{"formula": "GaS", "sg": "No. 160", "case": "+3% biaxial strain in the (0001) plane, other dimensions held", "xc": "HSE06+D3(BJ)", "calculated band gap [eV]": 2.09, "experiment": "GaS (3-layer polytype, R3m): band gap = 2.53 eV (nanostructure, optical)"}
{"formula": "ordered In0.2Ga0.2Al0.6P", "sg": "No. 44", "case": "-0.5% biaxial strain in the (001) plane", "xc": "HISS", "calculated band gap [eV]": 2.49}
{"formula": "Ag2HgGeTe4", "sg": "No. 121", "xc": "HSE06", "calculated band gap [eV]": 0.25}
{"formula": "dreyerite (BiVO4)", "case": "+1.6% biaxial strain in the (001) plane, other dimensions held", "xc": "HISS", "calculated band gap [eV]": 4.45}
{"formula": "Rb2ZnGeSe4", "sg": "No. 121", "xc": "HSE06", "calculated band gap [eV]": 2.80}
{"formula": "PtTe5", "sg": "P-1", "xc": "HSE06", "calculated band gap [eV]": 0.00}
{"formula": "LaBiAl2O6", "sg": "No. 44", "xc": "RS-DDH+SOC", "calculated band gap [eV]": 4.68}
{"formula": "MgZn2S3", "sg": "No. 156", "case": "at 1 GPa", "xc": "r2SCAN", "calculated band gap [eV]": 2.98}
{"formula": "FeCoNiPt", "sg": "No. 47", "xc": "HSE12s", "calculated band gap [eV]": 0.00}
{"formula": "MgZnO2", "sg": "R3m", "case": "-4.5% uniaxial strain along [11-20], other dimensions held", "xc": "TASK", "calculated band gap [eV]": 3.29, "experiment": "MgZnO2 (alloy, P63mc): band gap = 4.5 eV (film)"}
{"formula": "SrCaAuSb", "sg": "No. 216", "xc": "evGW0@r2SCAN", "calculated band gap [eV]": 0.81}
{"formula": "HfRhPdSn", "sg": "No. 216", "xc": "HSE06", "calculated band gap [eV]": 0.00}
{"formula": "Ba2ScRuO6", "sg": "R-3m", "case": "on the lattice of Ba2LaRuO6", "xc": "HSE06", "calculated band gap [eV]": 1.98}
{"formula": "CaCdH2O2F2", "sg": "No. 6", "xc": "LC-ωPBE", "calculated band gap [eV]": 10.66}
{"formula": "ordered InP0.25As0.25Sb0.5", "sg": "No. 38", "xc": "HISS", "calculated band gap [eV]": 0.57}
{"formula": "Sr2PbGe3Sb3As", "sg": "No. 8", "xc": "B3LYP", "remark": "doubtful", "calculated band gap [eV]": 0.66}
{"formula": "Y2ZrN3", "sg": "No. 164", "case": "at 4 GPa", "xc": "LDA", "calculated band gap [eV]": 0.00}
{"formula": "Cs2SrF4", "sg": "I4/mmm", "case": "at 2 GPa", "xc": "r2SCAN", "calculated band gap [eV]": 6.68}
{"formula": "Ti3Ni2Zn3", "sg": "No. 189", "xc": "HSE06", "calculated band gap [eV]": 0.00}
{"formula": "ordered Hg0.2Zn0.8Te", "sg": "No. 160", "case": "at 1 GPa", "xc": "HSE06", "calculated band gap [eV]": 1.36}
{"formula": "ordered Ba0.5Ca0.5Ag2Si2", "sg": "No. 65", "xc": "HSE06", "calculated band gap [eV]": 0.00}
{"formula": "Hf2TiSiC4", "sg": "No. 156", "xc": "SCAN+rVV10", "calculated band gap [eV]": 1.10}
{"formula": "In2Al4P3Sb3", "sg": "No. 156", "xc": "rMGGAC", "calculated band gap [eV]": 1.40}
{"formula": "In2Al4AsPSb4", "sg": "No. 8", "xc": "MS0", "calculated band gap [eV]": 0.23}
{"formula": "ordered MgAs0.5P3.5", "sg": "No. 1", "xc": "HSE06", "calculated band gap [eV]": 1.06}
{"formula": "Mg2PN3", "sg": "No. 36", "case": "-1% uniaxial strain along [001]", "xc": "SOGGA11-X", "calculated band gap [eV]": 7.23, "experiment": "unstrained Mg2PN3 (Cmc21): band gap = 5.0 eV (powder, diffuse reflectance)"}
{"formula": "ordered In0.25Al0.75P0.5Sb0.5", "sg": "No. 160", "case": "+1.5% biaxial strain in the (0001) plane, other dimensions held", "xc": "r2SCAN", "calculated band gap [eV]": 0.79}
{"formula": "K2AgSbO4", "sg": "No. 82", "case": "+2% biaxial strain in the (001) plane", "xc": "DD-r2SCANH", "calculated band gap [eV]": 3.92}
{"formula": "InGa4AlAs6", "sg": "No. 156", "xc": "LDA", "remark": "doubtful: the gap is so narrow that the bands may be crossed or inverted", "calculated band gap [eV]": 0.14}
{"formula": "LuPt2Si2", "sg": "No. 139", "xc": "r2SCAN", "calculated band gap [eV]": 0.00}
{"formula": "B5N3As2", "sg": "Imm2", "case": "on the lattice of B5N3P2", "xc": "LDA", "calculated band gap [eV]": 0.00}
{"formula": "RbK2LaBr6", "sg": "No. 146", "case": "on the lattice of RbK2LaI6", "xc": "M05", "calculated band gap [eV]": 5.92}